Calculated properties

[GGA-PBEsol] tetragonal FePt₄Mn₄ (I4/mmm) (remark: doubtful): V/N = 12.7 Å^3/atom
[GGA-PBEsol] cubic TiCoPtAl (F4̄3m), +1.2% uniaxial strain parallel to [001]: net magnetization = 0.39 μB per atom
[GGA-PBEsol] orthorhombic Sr₂Fe₃O₅ (Immm): net magnetization = 1.06 μB per atom
[GGA-PBEsol] cubic MnNi₁₅ (Pm3̄m): net magnetization = 0.60 μB per atom
[PET-MAD-S 1.6 (machine-learned potential)] trigonal In₃Ga₄BSb₈ (P3m1), +2.4% axial strain along [112̄0] at fixed cross-section: strain-induced change in total energy = 4.063 meV atom⁻¹, uniaxial normal stress (compression negative) = 1.825 GPa
[r²SCAN] rhombohedral Ti₂PtNiGe₂ (R3m): heat of formation = -0.85 eV per atom
[MACE-MPA-0 (machine-learned potential)] rhombohedral YZr₂Au₄Zn (R3̄m): bulk modulus K = 66 GPa
[CHGNet 0.3.0 (machine-learned potential)] Ge2MnReO6 (Fm-3m): V/N = 12.4 Å^3/atom
[GGA-PBEsol] monoclinic BaVAs₂O₈ (C2/m), under 5 GPa pressure: V/N = 13.1 Å^3/atom; vs experiment: BaVAs2O8 (P21/c) at ambient pressure: volume = 13.99 Å³/atom (diffraction)
[r²SCAN] MnFeGe (Pmmn), at 8 GPa: V/N = 12.7 Å^3/atom
[PBEsol+DMFT] trigonal Nb₃CrAl₂B₂ (P3m1): largest long-lived d-shell local moment in the paramagnetic state = 0.396 Bohr magnetons, max. d-shell μ_inst = 1.997 Bohr magnetons, m*/m_band = 1.246
[HSE] monoclinic In₂Ge₂O₇ (indium germanate) (C2/m), under 9 GPa pressure: V/N = 12.3 Å^3/atom; vs experiment: In2Ge2O7 (C2/m) at ambient pressure: volume = 12.54 Å³/atom (diffraction)
[GGA-PBEsol] tetragonal Na₂AlH₅ (P4/mmm) (remark: without LO-TO splitting): highest-frequency Γ mode without LO–TO splitting = 1912 cm^-1
[PBEsol+D3(BJ)] rhombohedral In₂Al₃AsBi₄ (R3m): V/N = 31.4 Å^3/atom
[PET-OMat-S (machine-learned potential)] tetragonal Ru₈Al (I4/mmm): frequency of the lowest Γ-point optical mode (negative values denote imaginary frequencies) = -175.9 cm^-1
[r²SCAN] Ti2Co2SiGe (Pm), Pm order with 58% unlike pairs: V/N = 13.2 Å^3/atom
[r²SCAN] MgGa2SiN4 (I-42m): bulk modulus K = 195 GPa
[MS-PBEl] tetragonal Zr₃Se₂ (I4/mmm) (remark: doubtful: it includes the strain energy of another functional's geometry): heat of formation = -1.07 eV per atom
[GGA-PBEsol] tetragonal FeCoAl (I4mm), in the unit cell of FeCoGa: average nearest-neighbor distance ⟨dNN⟩ = 2.429 Å, mean Al-site bond distance (CN = 14) = 2.640 Å
[PET-OMat-S (machine-learned potential)] Co5Ni7 (C2/m): heat of formation = -0.01 eV per atom
[r²SCAN] tetragonal Mn₅Pt₄Au (P4/mmm) (remark: not the ground state): ρ_calc = 13.60 g/cm3, average nearest-neighbor distance ⟨dNN⟩ = 2.714 Å, lattice parameter a = 2.939 Å, lattice parameter c = 17.70 Å, mean Mn-site bond distance (CN = 12) = 2.800 Å
[vdW-DF3-opt1] monoclinic ordered BBr₁.₅I₁.₅ (Pm), under 2 GPa pressure: V/N = 28.7 Å^3/atom
[GGA-PBEsol] orthorhombic RbCNS (Pbcm) (remark: doubtful): electron band mass = 0.80 m₀
[HSEsol] Nb7Ti (I4/mmm): calculated energy band gap = 0.00 eV; vs experiment: Nb0.875Ti0.125 (alloy, Im-3m): band gap = 0 eV (a metal, no gap)